Computed values

Crystal, Symmetry, System, Theory, Remark, Result, experimental value
GePb, F-43m, "(110) slab, 4.6 Å thick layer", GGA-PBEsol, -, electron affinity χ 3.96 eV, -
ordered Mg0.25Zn0.75O, Cm, -, PBE0@PBE, -, calculated bandgap energy 3.88 eV, "Mg0.25Zn0.75O (alloy, wurtzite, P63mc): band gap 3.8 eV (film, 300 K, optical absorption)"
W2SSe3, C2/m, "sheet, 1 layer", r2SCAN+D3(BJ), doubtful, ionization potential (IP) 5.28 eV, -
SnGe, P63mc, "(10-10) surface, 11.2 Å film, hydrogen-capped", DFT-LDA, -, ionization potential (IP) 4.48 eV, -
GePbSn2, P3m1, "(11-20) slab, 9.0 Å thick layer", DFT-LDA, -, calculated bandgap energy 0.00 eV, -
Mg2N6Si3Zn, P31m, -, HSE06+D3(BJ), -, calculated bandgap energy 2.46 eV, -
AlAs4BGa2, P3m1, "(11-20) slab, 7.7 Å thick layer", GGA-PBEsol, -, electron affinity χ 4.05 eV, -
As2Ga3Sb, P3m1, "(11-20) slab, 4.1 Å thick layer", GGA-PBE, doubtful: it includes the strain energy of another functional's geometry, surface energy γ 0.36 J m-2, -
ordered Sn0.125Ge0.875, P3m1, "tin-site antimony, 1 out of 4", PET-OMat-S (machine-learned potential), -, substitution energy 0.17 eV, -
SnPtS4, P2/m, -, LDA (VWN), -, hole effective mass m_h* harmonically averaged over directions 0.451 mₑ, -
Co2GeSi, P21, "(001) surface, 13.7 Å film", TPSS, doubtful: it includes the strain energy of another functional's geometry, surface energy γ 2.17 J m-2, -
Al2CTe, R3m, "(11-20) surface, 12.7 Å film", HSEsol, -, calculated bandgap energy 1.04 eV, -
Co6CuRhTa4, Cm, "cobalt-site iron (site 1 of 4), 16.7% Fe doping", GGA-PBEsol, -, average DOS within approximately ±0.4 eV of the Fermi level 1.239 states/eV per atom; spin polarisation near the Fermi level -8.34 %; total magnetization of the cell 3.597 μB; largest local spin magnetic moment μ_spin 1.499 μB, -
ordered Sn0.5Ge0.5S0.5Se1.5, Pm, -, HSE06 hybrid DFT, -, calculated bandgap energy 0.77 eV, -
δ-H2Ti, -, "(111) slab, 17.9 Å thick layer", GGA-PBE, -, z_max − z_min of the slab's atomic positions 17.07 angstrom; minimum distance between any two atoms 1.894 angstrom, -
CuPt-ordered GaAs0.5Sb0.5, R3m, "gallium-site cadmium (next to 1 As and 3 Sb), 1 out of 14", DFT-LDA, -, average DOS within approximately ±0.4 eV of the Fermi level 0.141 states/eV per atom, -